## Hg2AsF (R3m)
PBE results
mass per unit volume: 7.675 g cm⁻³
mean NN distance: 2.547 Å
lattice parameter a: 4.469 Å
lattice parameter c: 18.58 Å
mean As-site bond distance (CN = 4): 2.592 Å

## BaSr<sub>2</sub>Hf<sub>3</sub>O<sub>9</sub> (P4/mmm)
PBEsol results
mass per unit volume: 7.878 g cm⁻³
mean NN distance: 2.220 Å
lattice parameter a: 4.115 Å
lattice parameter c: 12.35 Å
mean Hf-site bond distance (CN = 6): 2.058 Å

## In<sub>2</sub>AsSb (Pmm2)
r2SCAN results
mass per unit volume: 5.568 g cm⁻³
mean NN distance: 2.723 Å
lattice parameter a: 4.485 Å
b: 4.485 Å
lattice parameter c: 18.96 Å
mean In-site bond distance (CN = 4): 2.745 Å

## BaLa<sub>2</sub>HfO<sub>6</sub> (P4/mmm)
PBEsol results
mass per unit volume: 6.830 g cm⁻³
mean NN distance: 2.367 Å
lattice parameter a: 4.022 Å
lattice parameter c: 10.37 Å
mean La-site bond distance (CN = 6): 2.335 Å

## RuNiTi<sub>2</sub> (P4/mmm)
PBE results
mass per unit volume: 7.512 g cm⁻³
mean NN distance: 2.631 Å
lattice parameter a: 3.077 Å
lattice parameter c: 5.967 Å
mean Ti-site bond distance (CN = 14): 2.813 Å

## TiFe<sub>3</sub>B<sub>4</sub> (Pm)
PBE results
mass per unit volume: 6.173 g cm⁻³
mean NN distance: 1.975 Å
lattice parameter a: 4.226 Å
b: 2.968 Å
lattice parameter c: 5.550 Å
conventional unit cell angle β: 91.55 °

## ZrWO<sub>5</sub> (Amm2)
LDA results
mass per unit volume: 6.024 g cm⁻³
mean NN distance: 1.903 Å
lattice parameter a: 3.824 Å
b: 3.826 Å
lattice parameter c: 13.38 Å
mean Zr-site bond distance (CN = 6): 2.098 Å

## CuAu-ordered AlGaAs<sub>2</sub> (P-4m2)
PBE results
mass per unit volume: 4.327 g cm⁻³
mean NN distance: 2.483 Å
lattice parameter a: 4.061 Å
lattice parameter c: 5.737 Å
mean Al-site bond distance (CN = 4): 2.481 Å

## InSc<sub>3</sub>O<sub>6</sub> (Cm)
PBEsol results
mass per unit volume: 4.700 g cm⁻³
mean NN distance: 2.039 Å
lattice parameter a: 11.89 Å
b: 3.176 Å
lattice parameter c: 6.769 Å
conventional unit cell angle β: 107.2 °

## Ni3Ag3Sn2 (Pm)
PBEsol results
mass per unit volume: 9.938 g cm⁻³
mean NN distance: 2.588 Å
lattice parameter a: 5.227 Å
b: 4.333 Å
lattice parameter c: 5.446 Å
conventional unit cell angle β: 93.06 °

## Sn<sub>2</sub>Zn<sub>2</sub>S<sub>3</sub>Se (P3m1)
PBEsol results
mass per unit volume: 4.358 g cm⁻³
mean NN distance: 2.454 Å
lattice parameter a: 3.813 Å
lattice parameter c: 16.44 Å
mean Sn-site bond distance (CN = 4): 2.899 Å

## Hf<sub>2</sub>N<sub>2</sub>Te (P-3m1)
r2SCAN results
mass per unit volume: 10.48 g cm⁻³
mean NN distance: 2.332 Å
lattice parameter a: 3.653 Å
lattice parameter c: 7.028 Å
mean Te-site bond distance (CN = 12): 3.229 Å

## L12 Fe<sub>3</sub>Pt (Pm-3m), -1% axial strain in the [001] direction
PBEsol results
mass per unit volume: 12.22 g cm⁻³
mean NN distance: 2.586 Å
minimum distance from Pt to its nearest neighbors: 2.586 Å
longest Pt–X distance (X = first-shell neighbor): 2.605 Å
average transverse strain: 0.466 %

## ScInGaN<sub>3</sub> (P-3m1)
PBE results
mass per unit volume: 6.570 g cm⁻³
mean NN distance: 2.235 Å
lattice parameter a: 3.194 Å
lattice parameter c: 15.54 Å
mean Ga-site bond distance (CN = 6): 2.193 Å

## PrBi2O4Br (P4/mmm)
PBEsol results
mass per unit volume: 8.366 g cm⁻³
mean NN distance: 2.419 Å
lattice parameter a: 3.934 Å
lattice parameter c: 9.012 Å
mean Br-site bond distance (CN = 20): 3.619 Å
lab value: a = 3.938, c = 9.231 Å (diffraction)

## MgZnO2 (P3m1), P3m1 order with 17% unlike pairs
PBE results
mass per unit volume: 4.120 g cm⁻³
mean NN distance: 1.995 Å
lattice parameter a: 3.295 Å
lattice parameter c: 15.64 Å